Simulation summary

Formula & Symmetry & System & Method & Remark & Result & expt. \\
\hline
triclinic Pb$_7$S$_4$Se$_3$ & P1, No. 1 & neutral Se-on-S antisite defect (Se$_\text{S}$) (site 3 of 4), 28-atom cell & HSE06 hybrid DFT & - & calculated widest gap in the density of states around E$_F$ 0.635 eV; calculated energy of the lowest unoccupied state relative to the highest occupied state 0.635 eV & - \\
In$_2$PbF$_4$ & - & neutral Pb-on-In antisite defect (Pb$_\text{In}$) in a sheet, 28-atom cell & HISS & doubtful & calculated widest gap in the density of states around E$_F$ 2.241 eV; cell spin magnetic moment 1 μ_B & - \\
SnGeSeTe & R3m & neutral Te-on-Se antisite, 28-atom cell & r2SCAN meta-GGA & - & calculated widest gap in the density of states around E$_F$ 0.556 eV; calculated energy of the lowest unoccupied state relative to the highest occupied state 0.556 eV & - \\
3R-AgAlO$_2$ & - & - & GW (G0W0@HSE06) & - & calculated widest gap in the density of states around E$_F$ 3.284 eV; calculated energy of the lowest unoccupied state relative to the highest occupied state 3.284 eV & band gap = 3.2 eV (3-layer polytype, powder, diffuse reflectance) \\
monoclinic Cs$_2$BaThS$_4$ & P2/m, No. 10 & substitutional As on the S site (As$_\text{S}$) (next to 1 Th), 6.25% As & HSE06 hybrid DFT & doubtful & calculated widest gap in the density of states around E$_F$ 1.245 eV & - \\
M-type GdTaO$_4$ & C2/c, No. 15 & substitutional Cu on the Ta site (Cu$_\text{Ta}$), 1 in 4 & DFT (PBEsol) & - & calculated widest gap in the density of states around E$_F$ 2.283 eV; calculated energy of the lowest unoccupied state relative to the highest occupied state 0.000 eV & - \\
orthorhombic Mg$_2$CdHgTe$_4$ & Amm2, No. 38 & - & DD-RSH-CAM & - & calculated widest gap in the density of states around E$_F$ 1.940 eV; calculated energy of the lowest unoccupied state relative to the highest occupied state 1.940 eV & - \\
zinc-blende GaP & F-43m, No. 216 & - & MS-B86bl & - & calculated widest gap in the density of states around E$_F$ 1.841 eV; calculated energy of the lowest unoccupied state relative to the highest occupied state 1.841 eV & band gap = 2.26 eV (zinc blende, indirect) \\
H2CdO2 & Cm & Zn substituting for Cd, 1 in 6 & HSE06 hybrid DFT & - & calculated widest gap in the density of states around E$_F$ 3.530 eV; calculated energy of the lowest unoccupied state relative to the highest occupied state 3.530 eV & H2CdO2 (P-3m1): band gap = 4.45 eV (nanostructure, 40 nm, optical absorption) \\
trigonal HgZn$_2$Se$_2$Te & P3m1, No. 156 & substitutional In on the Zn site (In$_\text{Zn}$) (next to 4 Se), 1 in 8 & HSE06 hybrid DFT & - & calculated widest gap in the density of states around E$_F$ 0.468 eV; calculated energy of the lowest unoccupied state relative to the highest occupied state 0.000 eV & - \\
GeSb2Te4 & R3m & - & HSE06 hybrid DFT & - & calculated widest gap in the density of states around E$_F$ 0.428 eV; calculated energy of the lowest unoccupied state relative to the highest occupied state 0.428 eV & - \\
monoclinic SnSi$_6$ & C2/m, No. 12 & neutral Sn-on-Si antisite defect (Sn$_\text{Si}$) (site 5 of 6), 42-atom cell & HSE06 hybrid DFT & - & calculated widest gap in the density of states around E$_F$ 0.227 eV; calculated energy of the lowest unoccupied state relative to the highest occupied state 0.227 eV & - \\
Tl2ZrF6 & P-3m1 & In substituting for Tl, 1 in 6 & r2SCAN meta-GGA & - & calculated widest gap in the density of states around E$_F$ 4.103 eV; calculated energy of the lowest unoccupied state relative to the highest occupied state 4.103 eV & - \\
monoclinic Mg$_2$Cd$_2$STe$_3$ & C2, No. 5 & - & HSE06 hybrid DFT & - & calculated widest gap in the density of states around E$_F$ 2.279 eV; calculated energy of the lowest unoccupied state relative to the highest occupied state 2.279 eV & - \\
monoclinic ordered In$_{0.5}$Ga$_{0.5}$N & Cm, No. 8 & substitutional Ge on the In site (Ge$_\text{In}$) (site 2 of 4), 1 in 8 & HSE06 hybrid DFT & - & calculated widest gap in the density of states around E$_F$ 1.342 eV; calculated energy of the lowest unoccupied state relative to the highest occupied state 0.000 eV & In0.5Ga0.5N (alloy, wurtzite, P63mc): band gap = 1.75 eV (film, 295 K, optical absorption) \\
Ca2LaRuO6 & Pc & S incorporated on the O sublattice (S_{O}) (site 4 of 6), sublattice concentration 1/24 & HSE06 hybrid DFT & not the ground state & calculated widest gap in the density of states around E$_F$ 2.221 eV; calculated energy of the lowest unoccupied state relative to the highest occupied state 2.221 eV; cell spin magnetic moment 12 μ_B; largest single-site spin moment (m$_{max}$) 1.885 μ_B & - \\